Simulation summary

Within HSE06, monoclinic SrBaO4 (C2/m, no. 12) is found to have an E_f of -1.95 eV per atom.

Within PET-OMAD-S (machine-learned potential), perovskite Ti3AlN (ε_biax = +3% in the (111) plane) is found to have a cell volume per atom of 14.1 Å3/atom.

tetragonal Pt3AgIn2 (P4/mmm, no. 123) was studied in HSE06 (remark: doubtful: it includes the strain energy of another functional's geometry), where its E_f equals -0.43 eV per atom.

monoclinic Pb2SrCaTe4 (P2/m, no. 10) was studied in PET-MAD-S 1.6 (machine-learned potential), where its cell volume per atom equals 34.9 Å3/atom.

Within r2SCAN, tetragonal CaAgPb2 (P4/nmm, no. 129) (remark: doubtful) is found to have a DOS within ~0.2 eV of EF of 0.492 states/eV per atom.

Within r2SCAN+SOC, TaNb6WC4 (P3m1) (-1% biaxial strain in the (0001) plane) is found to have a calculated bandgap energy of 0.00 eV.

tetragonal NbRu5Al4 (P4/mmm, no. 123) (under 6 GPa pressure) was studied in MS-B86bl, where its cell volume per atom equals 13.5 Å3/atom.

orthorhombic calcium iodide (CaI2) (Pnma, no. 62) was studied in LDA, where its cell volume per atom equals 37.1 Å3/atom.

Within PBEsol, monoclinic InB3N4 (Cm, no. 8) (remark: doubtful) is found to have an orientationally averaged effective hole mass (harmonic average) of 0.928 m_0.

Within PBEsol, tetragonal TaPt6Ga (P4/mmm, no. 123) is found to have a lowest optical-branch frequency at the BZ center (negative for an imaginary mode) of 79.14 cm⁻¹.

rhombohedral BaLi2Ga (R-3m, no. 166) (lattice fixed to that of BaCu2Ga) was studied in HSE06, where its DOS within ~0.2 eV of EF equals 0.389 states/eV per atom and its Fermi velocity averaged over the Fermi surface equals 5.752 10⁵ m/s.

Within v2-sregTM, 4H-ZnS (P63mc) (+1% biaxial strain in the (11-20) plane, other dimensions held) is found to have an E_onset (α = 10 μm⁻¹) of 3.732 eV, a power reflection coefficient at 589 nm of 20.35 %, a refractive index at 589 nm of 2.644, an absorption index k at 589 nm of 0.002, a refractive index at 193 nm of 2.301 and an absorption index k at 193 nm of 2.076. When unstrained ZnS (phase not stated) is measured, the refractive index is 2.36 (at 600 nm).

trigonal Zr3SSe3Te2 (P3m1, no. 156) (ε_biax = +1.2% in the (0001) plane) was studied in vdW-DF-cx, where its cell volume per atom equals 26.1 Å3/atom.

Within PET-OMAD-S (machine-learned potential), monoclinic AgCd2InSe4 (Cm, no. 8) is found to have a bulk modulus K of 49 GPa.

tetragonal Ba2IrCuO6 (I4/m, no. 87) (ε_biax = +2% in the (100) plane) was studied in HSE06 (remark: doubtful), where its largest local spin magnetic moment μ_spin equals 1.551 μ_B.

Within HSE12s, pilsenite (Bi4Te3) is found to have a calculated bandgap energy of 0.00 eV.

trigonal In2Al2STe3 (P3m1, no. 156) (ε_biax = +2% in the (0001) plane) was studied in rev-vdW-DF2 (remark: doubtful: the gap is so narrow that the bands may be inverted), where its me* equals 0.10 m_0.

tetragonal AlMo (I41/amd, no. 141) was studied in SCAN+rVV10, where its cell volume per atom equals 14.8 Å3/atom.

Within DSH, triclinic Zn4Si3GeO12 (P-1, no. 2) (under 2.5 GPa pressure) is found to have a calculated bandgap energy of 6.61 eV.

Within r2SCAN, orthorhombic TlPbI2Br (Pmmm, no. 47) (under 1 GPa pressure) is found to have an orientationally averaged effective hole mass (harmonic average) of 0.331 m_0.

cubic IrRe3 (Pm-3m, no. 221) was studied in r2SCAN (remark: doubtful), where its DOS within ~0.2 eV of EF equals 0.647 states/eV per atom and its Fermi velocity averaged over the Fermi surface equals 5.851 10⁵ m/s.

Within r2SCAN, orthorhombic CdMg4S2Se3 (Imm2, no. 44) is found to have a calculated smallest direct gap of 2.722 eV.

Within HISS, orthorhombic carbon ditelluride (CTe2) (Ibam, no. 72) (under 6 GPa pressure) is found to have a DOS within ~0.4 eV of EF of 0.283 states/eV per atom.

Within PBEsol, cubic FeIr7 (Fm-3m, no. 225) is found to have a cell volume per atom of 13.8 Å3/atom.

Within Stillinger-Weber (force field), rhombohedral HgZnSTe (R3m, no. 160) (remark: without LO-TO splitting) is found to have a highest-frequency Γ mode without LO–TO splitting of 400 cm⁻¹.

rhombohedral magnesium metagermanate (MgGeO3) (R-3, no. 148) (R-3-type order, 62% pairs of dissimilar atoms) was studied in HSE06, where its cell volume per atom equals 9.8 Å3/atom. In experiments on MgGeO3 (C2/c), the volume is 10.88 Å³/atom (293 K, diffraction).

monoclinic Co2Cu (P2/m, no. 10) was studied in MACE-MPA-0 (machine-learned potential), where its lowest optical-branch frequency at the BZ center (negative for an imaginary mode) equals 106.4 cm⁻¹.

rhombohedral CuNbS3 (R-3, no. 148) was studied in PBEsol, where its cell volume per atom equals 17.2 Å3/atom.

monoclinic LaY2In3Se6 (C2/c, no. 15) was studied in r2SCAN, where its cell volume per atom equals 29.7 Å3/atom.

InGa3PAs2Sb (P1) was studied in r2SCAN, where its cell volume per atom equals 24.9 Å3/atom.

orthorhombic ZrCrAs (Pnma, no. 62) was studied in PBEsol+DMFT, where its largest screened d-shell local moment in the paramagnetic phase equals 2.278 μ_B and its instantaneous d-shell moment (maximum over sites) equals 2.947 μ_B.

Within HSE06, monoclinic Zn3CdHgSeTe4 (Pm, no. 6) (-3% [010] uniaxial strain) is found to have a calculated smallest direct gap of 0.675 eV.